Within DFT (PBEsol), Cr3Ge (chromium germanide) (P63/mmc) is found to have a formation energy of 0.02 eV per atom.
the Mg-Co-Cu compound Mg4CoCu3 (P4/mmm) was studied in r²SCAN-L, where its magnetic moment per atom equals 0.14 μ_B/atom.
Ni6SnSb (Fm-3m) (1 + 1 superlattice) was studied in DFT (PBEsol), where its volume per atom equals 12.4 Å³/atom.
Sr2MnZnO2Se2 (P3m1) was studied in r2SCAN meta-GGA, where its electron band mass equals 0.21 mₑ.
Within HSE06 hybrid DFT, Sc4Mn4Si3Ge (Pm) (remark: doubtful: it includes the strain energy of another functional's geometry) is found to have a formation energy of -0.61 eV per atom.
D019 Ti3Sn was studied in r2SCAN meta-GGA, where its formation energy equals -0.33 eV per atom.
Within r²SCAN0, InVO4-V is found to have a calculated band gap E_g of 4.03 eV.
Within PBEsol+DMFT, the Pd-Au compound PdAu (Pm-3m) (1/1 superlattice) is found to have a largest screened d-shell local moment in the paramagnetic phase of 0.043 Bohr magnetons, a largest instantaneous d-shell moment m_inst of 0.648 Bohr magnetons and a m*/m_band of 1.057.
Within SevenNet-0 (machine-learned potential), ordered Si0.5Ge0.5 (P21) (2/2 superlattice) is found to have a volume per atom of 20.5 Å³/atom.
Within r2SCAN meta-GGA, Hg3ZnSeSTe2 (P3m1) (3/3 superlattice) is found to have a reflectivity at 589 nm of 29.23 %, a n at 589 nm of 3.231, an optical extinction coefficient at a wavelength of 589 nm of 0.601, a n at 193 nm of 1.812 and an optical extinction coefficient at a wavelength of 193 nm of 1.978.
Within HSE06 hybrid DFT, Rb2InGaAs2H2 (P3m1) (1/1 superlattice) is found to have a volume per atom of 25.0 Å³/atom.
Within HSE06 hybrid DFT, MgIrRuCoC (Pmm2) (4/4 superlattice) is found to have an electronic density of states near the Fermi level (within about 0.4 eV) of 0.341 states/eV per atom.
CoNiFeCu (Pmm2) (1 + 1 superlattice) was studied in DFT-LDA, where its electronic density of states near the Fermi level (within about 0.4 eV) equals 0.951 states/eV per atom, its spin polarization near the Fermi level equals -42.80 % and its largest local spin magnetic moment μ_spin equals 2.458 Bohr magnetons.
VSe2 (vanadium selenide) (P-3m1) was studied in sX-LDA, where its calculated band gap E_g equals 0.00 eV.
Within DFT (PBEsol), K2ZrTiO6 (Cm) (1 + 1 superlattice) is found to have a volume per atom of 13.2 Å³/atom.
B2 CoGa (Pm-3m) was studied in CHGNet 0.3.0 (machine-learned potential), where its volume per atom equals 12.0 Å³/atom. In experiments on it, the volume is 11.98 Å³/atom (diffraction).